DFT results

Q: What does SevenNet-l3i5 (machine-learned potential) give for Ta₃CrAl₂C₂ in P3m1, trigonal?
A: The Voigt–Reuss–Hill shear modulus is 71.44 GPa, the Young's modulus (Voigt–Reuss–Hill average) is 189.6 GPa, the single-crystal elastic constant C11 is 269.8 GPa, the single-crystal elastic constant C12 is 144.3 GPa, the single-crystal elastic constant C13 is 129.4 GPa and the single-crystal elastic constant C33 is 302.1 GPa.

Q: What does MGGAC give for cubic Laves phase YCo2 in Fd-3m?
A: The electronic DOS in a window of about ±0.2 eV centered on the Fermi energy is 0.715 states/eV per atom, the spin polarisation in the vicinity of the Fermi level is -60.19 % and the largest on-site spin moment is 1.329 Bohr magnetons.

Task: estimate the GGA-PBEsol result for MgMnO₂ in P2₁/m, monoclinic (+2.25% shear strain between [100] and [010]) (remark: doubtful: two programs disagree under PBEsol).
Answer: reciprocal of the direction-averaged inverse hole effective mass 5.640 m_e

Q: What does r²SCAN give for orthorhombic MnAl₆ (-1.6% uniaxial strain along [010])?
A: The theoretical Eg is 0.00 eV.
In experiments on unstrained MnAl6 (Cmcm), the band gap is 0 eV (metallic, no gap).

Task: estimate the r²SCAN result for Co₆AlGa in P4/mmm, tetragonal (-0.75% biaxial strain in the (110) plane).
Answer: electronic DOS in a window of about ±0.2 eV centered on the Fermi energy 0.624 states/eV per atom, spin polarisation in the vicinity of the Fermi level -47.78 % and largest on-site spin moment 1.779 Bohr magnetons

Q: What does HSE give for brannerite-type zinc metavanadate in C2/m, monoclinic (+1% uniaxial strain along [001])?
A: The theoretical Eg is 3.68 eV.
When unstrained ZnV2O6 (C2/m) is measured, the band gap is 2.09 eV (powder, diffuse reflectance).

Task: estimate the HSE result for CsRbPb₂Br₆ in P4/mmm, tetragonal (+1.2% shear strain between [110] and [001]).
Answer: theoretical Eg 2.29 eV

Q: What does HSE give for SrPb₂Te₃ in P3̄m1, trigonal (remark: doubtful: it includes the strain energy of another functional's geometry)?
A: The formation energy per atom is -0.94 eV atom⁻¹.

Q: What does r²SCAN give for Y₄RuNi₃ in I4/mmm, tetragonal (I4/mmm order with 42% unlike pairs)?
A: The atomic volume is 19.2 Å3/atom.

Q: What does GGA-PBEsol give for Bi₂Si₃O₉ in P6₃/m, hexagonal (+1.2% uniaxial strain along [1-100])?
A: The reciprocal of the direction-averaged inverse hole effective mass is 1.999 m_e, the E_strain is 0.627 meV atom⁻¹ and the uniaxial tensile stress (negative in compression) is 1.403 GPa.

Task: estimate the GGA-PBEsol result for Pt₂FeNi₂Si₂ in C2/m, monoclinic (spins 120° spiral).
Answer: largest on-site spin moment 1.823 Bohr magnetons and electronic DOS in a window of about ±0.4 eV centered on the Fermi energy 0.797 states/eV per atom

Q: What does GGA-PBEsol give for WCrNi₆ in Pmm2, orthorhombic (-1% uniaxial strain along [010])?
A: The longest Cr–neighbour distance in the first coordination sphere is 2.510 Å and the ⟨ε⊥⟩ is 0.263 %.

Q: What does HSE06+D3 give for BiN₂F₅ in Immm, orthorhombic?
A: The crystal density is 3.747 g/cm³, the average nearest-neighbor distance is 1.765 Å, the unit-cell edge length a is 4.272 Å and the ⟨dNN⟩ (Bi site, 6-fold coordination) is 2.016 Å.

Q: What does WC give for calcium dicarbide in P1̄, triclinic?
A: The atomic volume is 15.6 Å3/atom.
Experimentally, it has a volume of 16.32 Å³/atom (diffraction).

Task: estimate the HSE06+BSE result for ScCr₂AlO₆ in R3, rhombohedral (+1.6% uniaxial strain along [0001]).
Answer: binding energy of the lowest zero-momentum exciton 2.251 eV

Task: estimate the PET-OMat-S (machine-learned potential) result for TiHfN2 in R-3m.
Answer: atomic volume 10.7 Å3/atom

Task: estimate the HSE result for ZnTaVO₆ in Cm, monoclinic.
Answer: atomic volume 11.8 Å3/atom

Task: estimate the HSE result for RbCaSbBr₆ in P3̄1m, trigonal.
Answer: total-energy difference E − E(ordered P312) 70.27 meV atom⁻¹

Task: estimate the PET-OMAD-S (machine-learned potential) result for Cu2TiS3 in Cc.
Answer: formation energy per atom -0.76 eV atom⁻¹

Q: What does GGA-PBEsol give for Cd3Sn2SeTe4 in Imm2?
A: The atomic volume is 27.6 Å3/atom.

Task: estimate the MACE-MPA-0+D3(BJ) (machine-learned potential) result for AgAuGa₂O₄ in C2, monoclinic.
Answer: lowest optical phonon frequency at Γ (imaginary shown as negative) 57.36 cm⁻¹

Q: What does TM give for WReTe₄ in Pmmn, orthorhombic (remark: doubtful: it includes the strain energy of another functional's geometry)?
A: The formation energy per atom is -0.03 eV atom⁻¹.

Task: estimate the rev-vdW-DF2 result for W₂CrMn in Fm3̄m, cubic.
Answer: incompressibility 304 GPa

Q: What does optB88-vdW give for B2 IrAl (+1.5% biaxial strain in the (111) plane)?
A: The atomic volume is 14.2 Å3/atom.

Task: estimate the PET-OMAD-S (machine-learned potential) result for CaGa₂Se₂Te₂ in Cccm, orthorhombic (+3.6% biaxial strain in the (001) plane).
Answer: E_strain 15.75 meV atom⁻¹ and avg. in-plane stress (+ = tension) 2.406 GPa

Q: What does PET-OMat-S (machine-learned potential) give for Zr₃V in Cmcm, orthorhombic (remark: without LO-TO splitting)?
A: The maximum zone-center phonon frequency (no LO-TO splitting) is 246 cm⁻¹.

Q: What does r²SCAN give for MnFeAu4Ga2 in P4/mmm?
A: The electronic DOS in a window of about ±0.2 eV centered on the Fermi energy is 0.335 states/eV per atom, the spin polarisation in the vicinity of the Fermi level is -12.38 %, the largest on-site spin moment is 4.287 Bohr magnetons and the M_orb for the most magnetic atomic species is -0.002 Bohr magnetons.

Task: estimate the PET-MAD-S 1.6 (machine-learned potential) result for In₃BAs₂Sb₂ in Pmm2, orthorhombic.
Answer: incompressibility 57 GPa

Q: What does GGA-PBEsol give for Cd₆SnSiNF in F4̄3m, cubic?
A: The atomic volume is 19.7 Å3/atom.

Task: estimate the r²SCAN result for CoAu₂SnIn in P3m1, trigonal (spins alternating (0001) planes).
Answer: net magnetization 0.00 Bohr magnetons per atom

Task: estimate the r²SCAN result for sodium octafluorotantalate in C2/c, monoclinic (-1% biaxial strain in the (100) plane).
Answer: atomic volume 11.9 Å3/atom
In the lab, unstrained Na3TaF8 (C2/c) shows a volume of 12.28 Å³/atom (153 K, diffraction).

Q: What does PET-OMat-S (machine-learned potential) give for CaHgGe in P63/mmc?
A: The single-crystal elastic constant C44 is 26.56 GPa, the Poisson's ratio from the Hill-averaged bulk and shear moduli is 0.260, the polycrystalline longitudinal sound velocity is 3.207 km s⁻¹, the speed of sound (shear waves, polycrystal) is 1.826 km s⁻¹ and the θD from elastic constants is 207.6 K.